SevenNet-0 (machine-learned potential) predicts that YSc₂InN₄ (P4/mmm) (remark: without LO-TO splitting) has a highest zone-center phonon frequency of 477 cm⁻¹.
PET-OMat-S (machine-learned potential) gives CoCu₂Al (R3m) (remark: without LO-TO splitting) a highest zone-center phonon frequency of 326 cm⁻¹.
MACE-MPA-0 (machine-learned potential) predicts that wurtzite CdSe (P63mc) (remark: without LO-TO splitting) has a highest zone-center phonon frequency of 164 cm⁻¹.
MACE-MPA-0 (machine-learned potential) gives Mn₃Co₂NiPb₆ (Cmmm) (remark: without LO-TO splitting) a highest zone-center phonon frequency of 169 cm⁻¹.
rigid-ion Morse (force field) predicts that MgZn₄O₅ (I4̄m2) (remark: without LO-TO splitting) has a highest zone-center phonon frequency of 683 cm⁻¹.
Measurements on NiSi (Pnma) find a highest zone-centre phonon of 398 cm⁻¹ (film, Raman scattering at room temperature). r2SCAN predicts that nickel monosilicide (Pmmn) (-0.75% uniaxial deformation along [100]) (remark: without LO-TO splitting) has a highest zone-center phonon frequency of 420 cm⁻¹.
MACE-MPA-0 (machine-learned potential) predicts that Pt₂Ni₂GeSi₃ (Pm) (remark: without LO-TO splitting) has a highest zone-center phonon frequency of 370 cm⁻¹.
PBEsol gives a two-dimensional crystal of magnesium chloride (remark: without LO-TO splitting) a highest zone-center phonon frequency of 396 cm⁻¹.